First-principles data

Ba2LuPO6 in Fm-3m; HSE06; calculated band gap E_g: 6.35 eV
HgBeS2 in #8; DD-RSH-CAM; calculated band gap E_g: 2.48 eV
Ba2Rh2Zn in R-3m, -0.8% biaxial strain in the (0001) plane; TASK; calculated band gap E_g: 0.00 eV
BaHfAu2Ga2 in #187; r2SCAN; calculated band gap E_g: 0.00 eV
TiPdAuIn in #216, on the lattice of TiPdCuIn; PBEsol; calculated band gap E_g: 0.00 eV
Mg2ZnN2 in #139, +1% uniaxial strain along [100]; vdW-DF-C09; calculated band gap E_g: 0.33 eV
PBiO5 in #15; HSE06; calculated band gap E_g: 2.50 eV
SrC2 in #12; HSE06; calculated band gap E_g: 3.73 eV
rock-salt ZnO; LDA; calculated band gap E_g: 1.13 eV; vs measured: ZnO (P63mc): band gap = 3.4 eV (298 K)
TiSn2C3 in #186; DD-r2SCANH; calculated band gap E_g: 1.72 eV
PtN2 in #205, +0.75% uniaxial strain along [001]; r2SCAN; calculated band gap E_g: 1.59 eV
Ti2TaNbGe4As4 in I4mm; HSE06; calculated band gap E_g: 0.00 eV
VPd2Au in #123; r2SCAN; calculated band gap E_g: 0.00 eV
AgHg2InSe4 in #121, -3% biaxial strain in the (001) plane, other dimensions held; HSE06; calculated band gap E_g: 0.49 eV
PtBr2 in P21/c; LC-ωPBE; calculated band gap E_g: 7.97 eV
RbAlTe2 in #140, on the lattice of KAlTe2; evGW@r2SCAN; calculated band gap E_g: 3.30 eV
CsRbPtH2 in #160; TM; calculated band gap E_g: 2.21 eV
Ti4InMgC2 in #187; HSE06; calculated band gap E_g: 0.00 eV
Sr2Zn2GeSn in #187, on the lattice of Ba2Zn2GeSn; r2SCAN; calculated band gap E_g: 0.00 eV
Zr3W in #71, on the lattice of Ta3W; HSEsol+SOC; calculated band gap E_g: 0.00 eV
ZnIn2 in Cmmm, on the lattice of MgIn2; HSE06; calculated band gap E_g: 0.00 eV
CdMgSSe in #160, +1.5% biaxial strain in the (0001) plane; HSE06; calculated band gap E_g: 2.19 eV
Cd4SnGeO8 in #12, +1.5% biaxial strain in the (010) plane, other dimensions held; HSE12; calculated band gap E_g: 2.25 eV
SrNi2As2 in I4/mmm, -1.5% biaxial strain in the (100) plane; WC; calculated band gap E_g: 0.00 eV; vs measured: unstrained SrNi2As2 (I4/mmm): band gap = 0 eV (a metal, no gap)